First-principles data

[r2SCAN meta-GGA] CaF2-type nickel disilicide: D(E) averaged from about 0.2 eV below to about 0.2 eV above EF = 0.273 states/eV per atom, Fermi velocity averaged over the Fermi surface = 6.666 10⁵ m/s
[PET-OMat-S (machine-learned potential)] BaZn2B2 (I4/mmm): C44 = 42.70 GPa, Poisson's ratio (Voigt–Reuss–Hill average) = 0.220, longitudinal sound speed in the polycrystalline material = 4.458 km/s, vt (polycrystal) = 2.671 km/s, Debye temperature derived from elastic moduli = 339.5 K
[HSE06@PBE] Ge2S3Se, 2D form (remark: doubtful): CBM depth below vacuum = 5.47 eV
[PBE+D3(BJ)] 1T-tin diselenide (P-3m1), +3% uniaxial strain along [1-100] (remark: without LO-TO splitting): highest optical phonon frequency at Γ = 233 cm-1
[DFT (PBE)] rutile-type magnesium fluoride: me* = 0.53 m0
[MACE-MPA-0 (machine-learned potential)] low quartz (silica): total-energy difference E − E_C2221 = 8.11 meV per atom
[DFT (PBEsol)] HgGe4S5 (I4/mmm): ρ_calc = 5.573 g/cm³, mean nearest-neighbour (NN) spacing = 2.566 Å, a-axis lattice constant = 3.765 Å, c lattice constant = 27.38 Å, average nearest-neighbor distance at the 6-coordinate Hg site = 2.749 Å
[HSE06 hybrid DFT] TiSiO4 (P63mc): calculated VBM–CBM gap = 5.79 eV
[DFT-LDA] Sr2ZrTiO6 (P4/mmm), at 6 GPa: calculated smallest direct gap = 2.032 eV
[DFT (PBEsol)] LiNbS2 (P-6m2), -1% biaxial strain in the (0001) plane: D(E) averaged from about 0.4 eV below to about 0.4 eV above EF = 0.326 states/eV per atom, E_strained − E_unstrained = 1.988 meV per atom, mean in-plane stress σ∥ (positive = tensile) = -1.853 GPa
[DFT (PBE)] EuO (Fm-3m), +1% uniaxial strain along [111]: a-axis lattice constant = 5.065 Å, ρ_calc = 8.586 g/cm³, mean nearest-neighbour (NN) spacing = 2.533 Å, d_min(Eu–first shell) = 2.533 Å, longest Eu–neighbour distance in the first coordination sphere = 2.533 Å, mean transverse normal strain = -0.255 %; vs expt.: unstrained EuO (B1 (NaCl), Fm-3m): a = 5.16 Å; unstrained EuO (Fm-3m): density = 8.21 g/cm³
[DFT (PBEsol)] NbMo (Pm-3m): C13 = 147.3 GPa, C33 = 405.7 GPa, C44 = 67.51 GPa, ħω_p,ab = 8.535 eV, c-axis Drude plasma frequency = 8.521 eV, (ρλ)_ab = 6.189 10⁻¹⁶ Ω m²
[DFT (PBE)] Al2CS (P3m1), -2.4% biaxial strain in the (11-20) plane: me* = 0.37 m0
[DFT (PBEsol)] CZTSe (I-42m), at 4 GPa (remark: without LO-TO splitting): highest optical phonon frequency at Γ = 245 cm-1; vs expt.: Cu2ZnSnSe4 (I-4) at ambient pressure: highest zone-centre phonon = 236 cm⁻¹ (powder, Raman)
[DFT-LDA] In2S3 (R-3c): lowest Γ-point phonon frequency excluding acoustic modes (imaginary reported as negative) = 61.69 cm-1
[DFT (PBE)] cubic barium titanate (Pm-3m): calculated smallest direct gap = 1.921 eV; vs expt.: band gap = 3.41 eV (thermal gap from high-temperature equilibrium conductivity (above 600 C), conductivity minimum vs PO2)